{"formula": "CuTe2Br(010)", "sg": "P21/c", "case": "12.0 Å thick layer", "xc": "GGA-PBE", "E_vac − E_CBM [eV]": 5.23}
{"formula": "gallium telluride", "case": "nanosheet", "xc": "GGA-PBE", "E_vac − E_CBM [eV]": 3.87}
{"formula": "K4NaCl5", "sg": "C2/m", "case": "(100) surface, 19.1 Å film", "xc": "GGA-PBE", "E_vac − E_CBM [eV]": 1.09}
{"formula": "zinc-blende GaP", "sg": "F-43m", "case": "(110) surface, 9.7 Å film", "xc": "r²SCAN", "E_vac − E_CBM [eV]": 4.29, "measured": "electron affinity 3.74 eV ((110) face, photoemission ionisation energy less the band gap)"}
{"formula": "SnHfO4(100)", "sg": "C2/m", "case": "15.8 Å thick layer", "xc": "r²SCAN", "E_vac − E_CBM [eV]": 3.72}
{"formula": "GaInSSe", "sg": "R3m", "case": "nanosheet, number of layers: 4", "xc": "PBE+D3(BJ)", "remark": "doubtful", "E_vac − E_CBM [eV]": 4.04}
{"formula": "LiC(010)", "sg": "Immm", "case": "16.9 Å thick layer", "xc": "PBEsol+D3", "E_vac − E_CBM [eV]": 3.49}
{"formula": "Ga3As2Sb", "sg": "C2", "case": "(100) surface, 18.5 Å film", "xc": "PW91", "E_vac − E_CBM [eV]": 3.94}
{"formula": "AlGaInAs3", "case": "(10-10) slab, ≈7-Å-thick layer with the outermost As substituted by Sb, indices in the ordered crystal's lattice basis", "xc": "DFT-LDA", "E_vac − E_CBM [eV]": 3.96}
{"formula": "cubic double perovskite MoCaBa2O6(110)", "case": "6.0 Å thick layer", "xc": "r²SCAN", "E_vac − E_CBM [eV]": 2.11}
{"formula": "B2 KCl", "sg": "Pm-3m", "case": "(110) surface, 16.3 Å film", "xc": "PBE+D4", "E_vac − E_CBM [eV]": 1.16, "measured": "KCl (Fm-3m): electron affinity 0.413 eV"}
{"formula": "BaSnPCl", "sg": "R3m", "case": "sheet, 2 layers", "xc": "LAK", "remark": "doubtful", "E_vac − E_CBM [eV]": 3.40}